In experiments on ZrO2 (P42/nmc), the band gap is 5.8 eV (tetragonal). We ran HSE06 on tetragonal ZrO2 and found that its calculated VBM–CBM gap is 5.68 eV. When In0.5Ga0.5P (alloy, F-43m) is measured, the band gap is 1.9 eV (298 K, direct, disordered, lattice-matched to GaAs, spectroscopic ellipsometry). We ran HSE06@PBE on chalcopyrite In0.5Ga0.5P and found that its calculated VBM–CBM gap is 1.98 eV. When ordered AlSb0.25As0.5P0.25 (space group No. 111) is calculated with r²SCAN, the calculated VBM–CBM gap is 0.95 eV. In the lab, MoSe2 (R3m) shows an optical gap of 1.54 eV (nanostructure, 1 layer, photoluminescence). When 3R-MoSe2 (space group R3m) is calculated with PBE0@PBE, the calculated VBM–CBM gap is 1.80 eV.